First-principles data

- BaCaF4 (R-3m), biaxially strained by -0.75% in the (11-20) plane: HSE06@PBE calculated smallest direct gap 8.872 eV
- scrutinyite-type SnO2: PBEsol calculated smallest direct gap 0.878 eV; vs observed: SnO2 (Pbcn): band gap = 3.74 eV (film, optical transmission)
- In6PAs5 (Cm): HSE06 calculated smallest direct gap 0.511 eV
- Zr3TiO8 (Pm-3m): RPBE calculated smallest direct gap 1.747 eV
- PbSc2B2O7 (R32), -1% [0001] uniaxial strain: WC calculated smallest direct gap 4.260 eV
- MgSc2SiO6 (P-6m2): PBE+D2 calculated smallest direct gap 2.116 eV
- SnSiO4 (Cmmm): WC calculated smallest direct gap 2.071 eV
- Mg2Zn3S3Se2 (R3m): LDA calculated smallest direct gap 1.467 eV
- Y2GeSiO7 (Cm), biaxially strained by +0.5% in the (010) plane: HSE06@PBE calculated smallest direct gap 6.143 eV
- CsLaNF (R3m), +1.5% uniaxial strain along [11-20]: SCAN calculated smallest direct gap 1.630 eV
- ZrCl4 (P2/c), -1.2% [100] uniaxial strain: HSE06@PBE calculated smallest direct gap 5.223 eV
- HfZrTi2S8 (P3m1), +4.5% biaxial strain in (0001), no Poisson relaxation: PBE+D3(BJ) calculated smallest direct gap 0.157 eV